{"compound": "Ag6 Au5", "space_group": "C2/m", "method": "r2SCAN+rVV10", "calculated band gap [eV]": 0.0}
{"compound": "Al2 Au1 Sc1(130) surface", "space_group": "Cmcm", "method": "r2SCAN+rVV10", "work function [eV]": 4.2}
{"compound": "S1 Te1 Zn2", "space_group": "Cm", "method": "r2SCAN+rVV10", "average volume per atom [Å³/atom]": 23}
{"compound": "orthorhombic strontium zirconate", "space_group": "Pnma", "expt.": "formation enthalpy = -1768 kJ/mol (orthorhombic perovskite, powder, 298.15 K, emf third-law analysis combined with binary oxide data)", "method": "DFT-PBEsol", "formation energy per atom [eV atom⁻¹]": -3.4}
{"compound": "NiS2O6F2", "space_group": "P-3", "method": "r2SCAN+U+rVV10", "formation energy per atom [eV atom⁻¹]": -1.6}
{"compound": "Ba12 O48 Pb1 Sr4 Ti15", "space_group": "R3m", "method": "r2SCANh", "net magnetic moment μ [μ_B/atom]": 0.0}
{"compound": "Ga2 Ge1 N4 Zn1", "space_group": "I-42m", "method": "hybrid DFT (HSE06)", "formation energy per atom [eV atom⁻¹]": -0.4}
{"compound": "Hg1 I3 Rb1", "space_group": "P21/c", "method": "r2SCAN+rVV10", "average volume per atom [Å³/atom]": 43}
{"compound": "pyrochlore gadolinium stannate", "expt.": "band gap = 4.9 eV (experimental value quoted from Pei et al.)", "method": "hybrid DFT (HSE06)", "calculated direct gap Eg^dir [eV]": 4.53, "calculated band gap including spin-orbit coupling [eV]": 4.52}
{"compound": "In1 Nd1 Ni2", "space_group": "Pmma", "system": "point defect V_Ni⁰", "method": "DFT (r2SCAN)", "remark": "4f moments left out", "ΔM_tot per vacancy [μ_B]": 0.00}
{"compound": "As4 Hg1 Sn2 Zn1", "space_group": "I-4", "method": "r2SCAN+rVV10", "remark": "39% if the elements aren't told apart", "largest {hkl} Wulff area fraction [%]": 28}
{"compound": "Ag1 Ga1 Hg1 S3", "space_group": "Cm", "system": "point defect V_Ag⁰", "method": "DFT (r2SCAN)", "ΔM_tot per vacancy [μ_B]": 0.00}
{"compound": "Li12 Na3 O16 Rb1 Si4", "space_group": "I4/m", "method": "DFT (r2SCAN)", "average volume per atom [Å³/atom]": 10}
{"compound": "Ca1 O11 Ti5", "space_group": "Pnma", "method": "hybrid DFT (HSE06)", "calculated band gap [eV]": 4.2}
{"compound": "Co1 Sb16 Si15 Te48", "space_group": "R3", "method": "r2SCAN+rVV10", "remark": "the magnetic order is undecided", "site magnetic moment (max.) [μ_B]": 1.66, "μ_0M_s [T]": 0.00, "unsigned degree of spin polarisation at EF [%]": 0.00, "energy advantage of parallel spin alignment over the best alternative arrangement [meV per magnetic atom]": -1}
{"compound": "InGaBi2", "space_group": "P4/nmm", "method": "r2SCAN+rVV10", "bulk modulus K [GPa]": 35}
{"compound": "Ba2LaBiO6", "space_group": "C2/m", "method": "DFT (r2SCAN)", "mass density [g/cm^3]": 7.00, "energy above the convex hull of competing phases [meV atom⁻¹]": -65, "cohesive energy per atom [eV atom⁻¹]": 5.33}
{"compound": "Ga5 Ni1 Y1", "space_group": "P4/mmm", "method": "DFT (r2SCAN)", "formation energy per atom [eV atom⁻¹]": -0.5}
{"compound": "Sb1 Se7 Sn4", "space_group": "Cm", "system": "face: (0 0 1)", "method": "DFT (r2SCAN)", "remark": "on (001)", "potential of zero charge (r2SCAN) [V]": -0.10, "Cdl (r2SCAN) [μF/cm²]": 11.6}
{"compound": "Os1 V1", "space_group": "Pm-3m", "method": "DFT (r2SCAN)", "bulk modulus K [GPa]": 295}
{"compound": "thallium antimony telluride (TlSbTe2)", "space_group": "R-3m", "method": "r2SCAN+rVV10", "net magnetic moment μ [μ_B/atom]": 0.0}
{"compound": "MgTe", "space_group": "F-43m", "system": "no spin", "expt.": "MgTe (P63mc): volume = 33.00 Å³/atom (diffraction)", "method": "r2SCAN+rVV10", "average volume per atom [Å³/atom]": 33}
{"compound": "rutile iridium oxide", "method": "DFT-PBEsol", "shear modulus [GPa]": 105, "Young modulus [GPa]": 283}
{"compound": "Ge4 Hf5", "space_group": "Pnma", "method": "DFT (r2SCAN)", "bulk modulus K [GPa]": 138}